Calculated properties

Compound; Space group; System; experiment; Theory; Remark; Result
Mg2MnCl6; C2/m; spins ferromagnetic; -; r2SCAN+rVV10; doubtful; electron effective mass m* 1.96 m₀
RbCrSnSe4; P1; P1 order with 67% unlike pairs; -; DFT-HSE06; -; largest local spin magnetic moment μ_spin 3.164 μ_B
Ta₇Mo; R3̄m, rhombohedral; under uniaxial strain of +3.6% in the [11̄00] direction, other dimensions fixed; -; DFT-PBEsol; -; "density of states within about 0.2 eV of the Fermi energy 1.219 states/eV per atom; energy difference ΔE with respect to the unstrained lattice 19.91 meV atom⁻¹; uniaxial stress (+ tensile, − compressive) 9.953 GPa"
Sr₂Zn₄Ga₃Sn; P4̄m2, tetragonal; -; -; DFT-HSE06; -; calculated band gap 0.0 eV
Mn₂Fe₄SiGe; P4/mmm, tetragonal; -; -; MS0; -; "density of states within about 0.2 eV of the Fermi energy 0.485 states/eV per atom; spin polarization P close to the Fermi level 99.97 %; largest local spin magnetic moment μ_spin 2.784 μ_B"
BiSb₃S₃; R3̄m, rhombohedral; -; -; r2SCAN+D3(BJ); -; formation energy per atom -0.3 eV/atom
Sb₃NbO₇; C222₁, orthorhombic; -; -; mBEEF; -; electron effective mass m* 0.59 m₀
Sc4Te3Se; Fm-3m; -; -; PET-MAD-S 1.6 (machine-learned potential); doubtful; formation energy per atom -1.4 eV/atom
Mn₄FePtNi₄; P4mm, tetragonal; ε_biax = +0.8% in the (001) plane; -; optB88-vdW; -; magnetic moment 1.9 μ_B/atom
KInSe₂; R3̄m, rhombohedral; in the AgInSe₂ lattice; KInSe2 (C2/c): optical gap 2.71 eV (at an unstated temperature, from a Tauc plot of absorption, on a film); DFT-PBEsol; -; calculated band gap 1.6 eV
MnFe₂Al; I4/mmm, tetragonal; -; -; DFT-PBEsol; -; V/N 11 Å³ per atom
B4 magnesium selenide; -; -2.25% uniaxial deformation along [112̄0]; -; GLLB-SC; -; electron effective mass m* 0.24 m₀